Computed values

AlInO3 in Pm-3m, no. 221 by DFT (PBE) → wavenumber of the lowest-lying optical phonon at the Brillouin zone centre (negative if imaginary) -298.8 cm-1
GdCuAl3 in I4mm by PW91 → total magnetic moment per atom 1.40 μ_B/atom
AlAg in P213, no. 198 by PET-OMAD-S (machine-learned potential) → cell volume per atom 16.3 Å³ per atom [measured: AlAg (R-3m): volume 17.18 Å³/atom (diffraction)]
vacancy-ordered double perovskite Cs2TeCl6 in Fm-3m, no. 225, +2% equibiaxial strain in (001), other strain components zero by r2SCAN meta-GGA (remark: doubtful) → harmonic mean of the directional hole effective masses 2.707 m0
ordered Hf0.5Zr0.5S2, atomically thin sheet, biaxially strained in plane by +1.5% by PBE0@PBE → E_vac − E_VBM 7.44 eV
AuPd in I4/mmm, no. 139 by r2SCAN meta-GGA → cell volume per atom 16.2 Å³ per atom
atokite (SnPd3) by PET-MAD-S 1.6 (machine-learned potential) → heat of formation -0.50 eV/atom
SnZrPb2O6 in Pmm2, no. 25, +3.6% equibiaxial strain in (010), other strain components zero by DFT (PBEsol) (remark: doubtful) → elastic strain energy 29.90 meV/atom
ZnCdSeTe in R3m, no. 160, biaxial ε∥ = -2.4%, (10-10) plane by r2SCAN meta-GGA → cell volume per atom 28.0 Å³ per atom
ordered In0.6Ga0.4Sb in R3m, no. 160, biaxial ε∥ = -0.75%, (0001) plane by DFT (PBEsol) → (0001) out-of-plane strain 0.443 %
In4C2Ge in R3m, no. 160 by DFT-LDA → near-Fermi-level density of states (DOS, window half-width ≈ 0.2 eV) 0.307 states/eV per atom
ordered Hg0.5Zn0.5S in P63mc, no. 186, uniaxial [1-100] strain of +2.25% by PBE0@PBE → calculated minimum vertical band gap 2.012 eV
Bi4Pt in P4/nbm, no. 125 by DFT (PBE) → DOS(EF) 0.456 states/eV per atom
B3N2P in Imm2 by GFN1-xTB (tight binding) → wavenumber of the lowest-lying optical phonon at the Brillouin zone centre (negative if imaginary) 352.2 cm-1
ordered TiS0.5Se1.5, atomically thin sheet, -0.75% in-plane uniaxial strain perpendicular to the shortest lattice vector by DFT-LDA → a 3.397 Å, b 5.856 Å, mean distance to the closest neighbouring atom 2.438 Å, vertical height h between the lowest and highest atoms 3.142 Å, shortest Se–neighbor distance in the first coordination shell 2.500 Å, first-shell Se bond distance (max.) 2.534 Å
SnSeTe, atomically thin sheet by SevenNet-l3i5 (machine-learned potential) → in-plane ⟨Y2D⟩ 19.79 N/m
NiRhMnGe in F-43m, no. 216 by PET-OMat-S (machine-learned potential) → c11 125.5 GPa, c12 188.7 GPa, c44 69.48 GPa
Zn3Mg4O7 in C2/m, no. 12, C2/m-type order, 52% pairs of dissimilar atoms by HSE06@PBE → calculated band gap Eg 4.20 eV
HfTi2CrN4 in P2/m, no. 10, biaxial ε∥ = -0.8%, (001) plane by DFT-LDA → cell volume per atom 9.3 Å³ per atom
Al3P2As in C222 by PET-MAD-S 1.6 (machine-learned potential) → polycrystalline longitudinal sound velocity 6.898 km/s, polycrystalline transverse sound velocity 3.977 km/s, Debye temperature from elastic constants 474.3 K
Si5C in I-4m2, no. 119 by GFN1-xTB (tight binding) → near-Fermi-level density of states (DOS, window half-width ≈ 0.2 eV) 0.064 states/eV per atom
Cs2Ni3P2I2 in Fmm2, at 2 GPa by DFT (PBEsol) → a 6.077 Å, b 13.80 Å, lattice constant c 10.89 Å, density ρ 5.511 g/cm3, mean distance to the closest neighbouring atom 2.559 Å
Ti2ZrSr3O9 in P4/mmm, no. 123, biaxial ε∥ = -3%, (001) plane by DFT (PBE) → elastic strain energy 28.93 meV/atom, average of the two in-plane principal stresses (tension taken as positive) -12.30 GPa
Cu2SrO2 in I41/amd, no. 141, biaxial ε∥ = +2%, (001) plane by DFT (PBE) → elastic strain energy 2.051 meV/atom, average of the two in-plane principal stresses (tension taken as positive) 1.503 GPa
NbAl in P4/mmm by r2SCAN meta-GGA → near-Fermi-level density of states (DOS, window half-width ≈ 0.2 eV) 0.464 states/eV per atom, Fermi-surface average of vF 5.472 10⁵ m/s
RuCo3GeSi3 in R3, no. 146 by DFT (PBE) → heat of formation -0.47 eV/atom
Ag2La in Imma, no. 74 by PBEsol+D3(BJ) → near-Fermi-level density of states (DOS, window half-width ≈ 0.2 eV) 0.815 states/eV per atom
Au3Sb in Pmmn, no. 59 by DFT (PBEsol) → cell volume per atom 19.0 Å³ per atom
In3Cu5O4 in C2/m by SevenNet-0 (machine-learned potential) → wavenumber of the lowest-lying optical phonon at the Brillouin zone centre (negative if imaginary) -52.02 cm-1
ordered TaS0.5Se1.5 in R3m, no. 160, biaxial ε∥ = -1.5%, (0001) plane by PBE+D3(BJ) → (0001) out-of-plane strain 0.531 %
SnRuSr2O6 in I4/m, no. 87 by HSE03 (remark: not the ground state) → largest atomic spin magnetic moment 1.202 μ_B
NbZr2O6 in P-3m1, -0.5% biaxial strain in the (11-20) plane by DFT (PBE) → a 3.584 Å, lattice constant c 8.754 Å, density ρ 6.302 g/cm3, mean distance to the closest neighbouring atom 2.175 Å, shortest Zr–neighbor distance in the first coordination shell 2.197 Å, first-shell Zr bond distance (max.) 2.227 Å